First-principles data

Within r2SCAN, a nanosheet of ZrS₂ is found to have an ionization potential (IP) of 6.80 eV.
ZrSbH₃ (Cmcm, #63) was studied in PET-OMat-S (machine-learned potential), where its incompressibility equals 74 GPa.
Within RPBE, VN (P6₃/mmc, #194) (initial structure: NiAs type) (remark: doubtful: it includes the strain energy of another functional's geometry) is found to have a total-energy difference E − E_P63/mmc of 39.01 meV atom⁻¹.
A nanosheet of MoS₂ was studied in PBEsol, where its calculated Eg (direct) equals 1.794 eV.
SiC (R-3m, #166) was studied in PET-OMat-S (machine-learned potential), where its V/N equals 11.1 Å³/atom. Experiment gives SiC (24-layer polytype, R3m) a volume of 10.37 Å³/atom (diffraction).
Within r²SCAN0, ScSbSe₃ (Pnma, #62) is found to have a calculated Eg (direct) of 2.440 eV.
Within PBE, AlInSb₂ (F-43m, #216) is found to have a reciprocal of the direction-averaged inverse hole effective mass of 0.111 mₑ.
Within PBE, CuAu-ordered AlGaAs₂ is found to have a V/N of 23.7 Å³/atom.
Zn4S3Te (Cm) (-1% biaxial strain in the (001) plane) was studied in PBEsol, where its V/N equals 21.0 Å³/atom.
MoW₂N₃ (Imm2, #44) (Imm2 ordering, 42% unlike pairs) was studied in PET-OMAD-S (machine-learned potential), where its formation enthalpy equals -0.38 eV per atom.
InAl₃N₂As₂ (P3m1, #156) (P3m1 ordering, 28% unlike pairs) was studied in PBE, where its DOS near EF (about ±0.4 eV) equals 0.141 states/eV per atom and its E − E(P3m1 order, 22% unlike pairs) equals 49.71 meV atom⁻¹.
NaBaZrBiO6 (F-43m) (-2.4% biaxial strain in the (001) plane) was studied in PBE, where its V/N equals 14.2 Å³/atom.
Within PBE, A-type Lu₂O₃ (P-3m1, #164) ([0001] axis strained uniaxially by +1.6%) is found to have a length of lattice vector a of 3.551 Å, a unit cell dimension c of 5.855 Å, a density ρ of 10.34 g/cm³, an average nearest-neighbor distance of 2.215 Å, a shortest Lu–neighbor distance in the first coordination shell of 2.139 Å and a longest Lu bond length in the first coordination shell of 2.522 Å. When unstrained Lu2O3 (bixbyite, Ia-3) is measured, the density is 9.426 g/cm³.
GeSi₂ (P3m1, #156) was studied in PBEsol, where its length of lattice vector a equals 3.875 Å, its unit cell dimension c equals 19.21 Å, its density ρ equals 3.426 g/cm³ and its average nearest-neighbor distance equals 2.374 Å.
Within PBEsol, a nanosheet of GaAlIn₄S₆ is found to have an average nearest-neighbor distance of 2.403 Å, a geometric thickness (center to center of the outermost atoms) of 5.193 Å, a length of lattice vector a of 3.728 Å, a b of 19.46 Å and an average S-site bond length (3 nearest neighbors) of 2.453 Å.
Within r2SCAN, SiGeN₂O (P2₁, #4) is found to have a V/N of 12.8 Å³/atom.